HSE06+D3(BJ) predicts that VW3S4Se4 (Imm2) has a density of states within about 0.4 eV of the Fermi level of 0.178 states/eV per atom.
PET-OMat-S (machine-learned potential) predicts that EuHg (R-3m) (remark: doubtful: it relaxed to a cell whose proportions differ from the given one's by over 8%) has a shear modulus (Hill average) of 9.14 GPa, a Young's modulus (Hill average) of 24.69 GPa, a highest zone-centre vibration of the computed cell of 86.45 cm⁻¹, an energy relative to the CsCl type structure of 153.6 meV/atom, a Poisson's ratio (Hill average) of 0.350 and a longitudinal speed of sound in a polycrystal of 2.170 km/s.
DFT (PBEsol) gives Pt6Mn5Cu (C2/m) (remark: not the ground state) a density of states within about 0.4 eV of the Fermi level of 0.820 states/eV per atom, a spin polarisation near the Fermi level of 3.49 % and a largest spin moment on one atom of 3.690 μB.
PET-OMat-S (machine-learned potential) predicts that NdPt2Zn3 (P6/mmm) has a formation energy of -0.7 eV per atom.
PBEsol+D3 predicts that SrO (Pm-3m) (at 5 GPa) has an electron effective mass of 0.45 electron masses. As measured, SrO (Fm-3m) at ambient pressure has an electron mass of 0.77 m_e (polaron, Hall mobility).
DFT (r2SCAN) gives YSc2Pd3 (P4/mmm) (at 5 GPa) a volume of 18 Å³ per atom.
hybrid DFT (HSE06) predicts that sodium oxide (P42/mnm) has a computed band gap of 2.4 eV.
DFT (PBEsol) predicts that FeCo10Ni (Pmm2) (pressure: 15 GPa) has a density of states within about 0.4 eV of the Fermi level of 1.111 states/eV per atom, a spin polarisation near the Fermi level of -22.13 % and a largest spin moment on one atom of 2.134 μB.
HSEsol predicts that PtSbSe (P213) has a computed band gap of 0.0 eV.
DFT (r2SCAN) predicts that Pd3Pt2Ni3 (R3m) (pressure: 4 GPa) has a volume of 13 Å³ per atom.
hybrid DFT (HSE06) predicts that Hf4CrCN4 (I4mm) has a largest spin moment on one atom of 3.249 μB.
MEAM (force field) gives Fe2Ni (Immm) (+1% biaxial strain in the (010) plane) (remark: doubtful: it relaxed to a cell whose proportions differ from the given one's by over 8%) an energy relative to the unstrained cell of 1.641 meV/atom and a mean in-plane stress, positive in tension of 2.169 GPa.
DFT (LDA) predicts that C6H8N2 (P21/c) has an electron effective mass of 2.06 electron masses.
rev-vdW-DF2 gives SbSeI (Pnma) (+1.5% biaxial strain in the (001) plane) an energy relative to the unstrained cell of 1.532 meV/atom and a mean in-plane stress, positive in tension of 0.517 GPa.
DFT (r2SCAN) predicts that CuPbSeF (P4/nmm) has an elastic constant C13 of 57.96 GPa, an elastic constant C33 of 81.48 GPa, an elastic constant C44 of 21.42 GPa, a Poisson's ratio (Hill average) of 0.360, a longitudinal speed of sound in a polycrystal of 3.465 km/s and a transverse speed of sound in a polycrystal of 1.622 km/s.
RPA@r²SCAN predicts that orthorhombic perovskite potassium niobate (remark: doubtful: it includes the strain energy of another functional's geometry) has a formation energy of -2.7 eV per atom. When it is measured, the formation enthalpy is -1336 kJ/mol (orthorhombic perovskite, powder, 298 K, oxide melt solution calorimetry with thermochemical cycle).
DFT (r2SCAN) gives NbNi2 (Immm) a formation energy of -0.2 eV per atom.
hybrid DFT (HSE06) gives NbWMn4 (P-3m1) (+3% biaxial strain in the (0001) plane, other dimensions held) an energy relative to the unstrained cell of 42.96 meV/atom and a mean in-plane stress, positive in tension of 17.44 GPa.
DFT (r2SCAN) predicts that Ca2MgRhO6 (R-3) ((0001) biaxial strain, ε = -1.2%) (remark: not the ground state) has a volume of 11 Å³ per atom.
hybrid DFT (HSE06) predicts that CsAs4N3O6 (P6/mmm) (+3.6% [1-100]/[11-20] shear strain) (remark: doubtful) has a hole mass (harmonic mean over directions) of 2.233 m_e.
rVV10 predicts that C6H10INO2 (P-1) (pressure: 8 GPa) has a hole mass (harmonic mean over directions) of 2.079 m_e.
DFT (PBEsol) gives Mg3WN4 (I-42m) a bulk modulus of 131 GPa.
DFT (PBEsol) gives Ga4AlBN6 (R3) an electron effective mass of 0.26 electron masses.
DFT (PBEsol) predicts that Mn3Ni2Cu (P3m1) has a density of states within about 0.2 eV of the Fermi level of 1.299 states/eV per atom, a spin polarisation near the Fermi level of -5.57 % and a largest spin moment on one atom of 0.284 μB.
RS-DDH gives C10HgMn2O10 (P-1) ((010) biaxial strain, ε = +3%) a computed smallest direct gap of 5.015 eV.
r²SCAN+D3(BJ) predicts that Ag2HfCl6 (R-3) has an electron effective mass of 1.39 electron masses.
hybrid DFT (HSE06) gives InGaAl8As4P6 (Pm) ((001) biaxial strain, ε = +0.75%) a lattice constant a of 6.904 Å, a lattice constant b of 3.981 Å, a lattice constant c of 16.25 Å, a density of 3.328 g/cm³, a mean distance to the nearest neighbour of 2.401 Å and a shortest distance from Al to its first shell of neighbours of 2.353 Å.
HSE06+D3(BJ) gives HfZrTaSe6 (P3m1) ((0001) biaxial strain, ε = +0.5%) a computed band gap of 0.0 eV.
r²SCAN+D3(BJ)-ATM+SOC gives Lu3ZrRu4 (C2/m) a density of states within about 0.4 eV of the Fermi level of 0.726 states/eV per atom.
AM05 gives tetragonal calcium titanate (remark: doubtful) an electron effective mass of 0.75 electron masses.
DFT (r2SCAN) gives Mg2ZnCdO4 (C2/m) a volume of 10 Å³ per atom.
DFT (PBEsol) predicts that La2CoGa10 (I4/mmm) has a density of states within about 0.4 eV of the Fermi level of 0.317 states/eV per atom.